Calculated properties

1. ordered Cs2CdSn0.5Si0.5 [Amm2], lattice fixed to that of Cs4Zn2SnSi: OFR2 calculated band gap 0.4 eV
2. TiPtCoAl [F-43m]: LDA (remark: not the ground state; doubtful) formation energy -0.8 eV/atom
3. ZrPdSn [P6_3mc]: PBEsol formation energy -0.8 eV/atom
4. TaMoGe2Si2 [Amm2]: PBEsol volume 15 Å³/atom
5. CaIrRuSn2 [I-4m2]: HSE06 formation energy -0.4 eV/atom
6. ordered GaP0.75Sb0.25 [Amm2]: MN15 calculated band gap 2.4 eV
7. ordered InP0.4As0.4Sb0.2 [Cm], +0.8% uniaxial strain parallel to [100]: r2SCAN energy relative to the unstrained cell 0.522 meV/atom, uniaxial stress, positive in tension 0.732 GPa
8. AuCu2Zn [I-4m2]: PET-OMat-S (machine-learned potential) volume 14 Å³/atom
9. ordered Mg0.5Cd0.5Se0.5S0.5 [Cc]: r2SCAN mean electron effective mass 0.21 m_e
10. RbNaMgO2 [C2/c], at a pressure of 20 GPa: HSE06+BSE refractive index at 589 nm with excitons 1.831
11. V4AlZn5 [P1]: HISS volume 14 Å³/atom
12. GeSiC2 [P-6m2], at 3 GPa: r2SCAN+D3(BJ) lattice constant a 3.135 Å, lattice constant c 6.485 Å, density 3.754 g/cm³, mean distance to the nearest neighbour 1.810 Å, shortest distance from C to its first shell of neighbours 1.810 Å, longest distance from C to its first shell of neighbours 1.810 Å
13. stannite Cu2HgSnS4, +1.5% (001) biaxial strain, out-of-plane dimension fixed: optB88-vdW calculated band gap 0.0 eV; vs measured: unstrained Cu2HgSnS4 (I-42m): band gap 0.83 eV (powder, UV/Vis/NIR diffuse reflectance)
14. Ru2PtNi [Cmmm], biaxially strained by +0.8% in the (100) plane: LAK volume 14 Å³/atom
15. V2MoCu [P4/nmm]: HSE06 density of states within about 0.2 eV of the Fermi level 0.479 states/eV per atom
16. barium tin oxide (BaSnO3) [R-3c]: GW (G₀W₀@PBE) calculated smallest direct gap 2.324 eV; vs measured: BaSnO3 (cubic perovskite, Pm-3m): smallest direct gap 3.1 eV (single crystal, optical transmission)
17. MgCdO2 [R-3m], +2.4% biaxial strain in the (0001) plane: PET-OMAD-S (machine-learned potential) energy relative to the unstrained cell 9.806 meV/atom, mean in-plane stress, positive in tension 5.568 GPa
18. ordered Hg0.6Zn0.4Te [Imm2]: PET-MAD-S 1.6 (machine-learned potential) shear modulus (Hill average) 16.45 GPa, Young's modulus (Hill average) 43.71 GPa, Poisson's ratio (Hill average) 0.329, longitudinal speed of sound in a polycrystal 3.034 km/s, transverse speed of sound in a polycrystal 1.532 km/s, elastic Debye temperature 160.3 K
19. SrGe2S3 [P-3m1]: LDA mean electron effective mass 0.23 m_e
20. ordered CeMnSi0.75Ge0.25 [I4mm]: HSE06 formation energy 0.0 eV/atom
21. CsYIn2Br6 [R3]: WC formation energy -1.6 eV/atom
22. RhGaS [Pmn2_1]: HSE06 (remark: without LO-TO splitting) highest zone-center phonon frequency 422 cm-1
23. Cu3Zn2Al [Cmmm], lattice fixed to that of Au3Zn2Al: PBEsol density of states within about 0.2 eV of the Fermi level 0.246 states/eV per atom
24. Ga3BNP3 [Cm]: r2SCAN (remark: without LO-TO splitting) highest zone-center phonon frequency 751 cm-1
25. ordered PbSe0.25Te0.75 [Cmmm]: mBEEF volume 33 Å³/atom
26. Nb4Si3GeSe4 [I-42m]: optB88-vdW formation energy -0.6 eV/atom
27. ZrRuCuZn [Pmmm]: SG4 volume 15 Å³/atom
28. CsLuS2 [P63/mmc]: HSE06 calculated band gap 3.1 eV
29. Ag2AlSn [P4/mmm]: SCAN+rVV10 volume 19 Å³/atom
30. sodium indate (NaInO2) [I-42d]: AK13 mean electronic relative permittivity 2.947, long-wavelength refractive index (mean over directions) 1.717
31. hafnium tungstate (HfW2O8) [P-3m1], biaxially strained by +1.6% in the (0001) plane: r2SCAN+D3(BJ)-ATM+SOC volume 16 Å³/atom
32. Mo2GaC MAX phase [P63/mmc], +2% uniaxial strain along [1-100]: LAK density of states within about 0.2 eV of the Fermi level 0.518 states/eV per atom